Simulation summary

PBE+D3(BJ) predicts that a two-dimensional structure of PtS2 in P-3m1 (number of layers: 1) has a calculated band gap of 1.79 eV. In the lab, PtS2 (P-3m1) shows an optical gap of 1.6 eV (nanostructure, 1 layer).
PBE+SOC gives a (100)-cut slab of ordered W0.6Mo0.4 (approx. thickness: 13 Å, orientation: {211} (parent cubic basis)) a calculated band gap of 0.00 eV.
LDA+SOC predicts that CsKAgInBr6 in F-43m has a calculated band gap of 0.00 eV.
HSE06 predicts that Na4Br3Cl in Pm-3m has a calculated band gap of 5.67 eV.
HSE03 predicts that Sc2TiSiO7 in Cm has a calculated band gap of 5.62 eV.
HSE06@PBE predicts that the (11-20) surface plane of PbSnSTe in R3m (8.8-Å-thick slab) has a calculated band gap of 1.42 eV.
r2SCAN predicts that the (010) surface plane of ZrTiNiSi3 in Amm2 (3.7-Å-thick slab) has a calculated band gap of 0.00 eV.
PBE gives a (100)-cut slab of HfO2 (ca. 7 Å thick, outermost oxygen exchanged for sulfur) a calculated band gap of 0.00 eV.
PBEsol gives the (100) surface plane of Rh3Te2 in Cmcm (7.4-Å-thick slab) a calculated band gap of 0.00 eV.
LDA gives YScAl2N4 in Cmmm a calculated band gap of 0.72 eV.
PBE+D3(BJ) gives the (110) surface plane of NaI in Fm-3m (6.8-Å-thick slab) a calculated band gap of 2.97 eV. When bulk NaI (Fm-3m) is measured, the band gap is 5.9 eV (300 K, Tl-activated scintillator).
HSE06 gives a two-dimensional structure of ordered W0.5Mo0.5Te2 in Cm (N = 2 layers) a calculated band gap of 1.42 eV.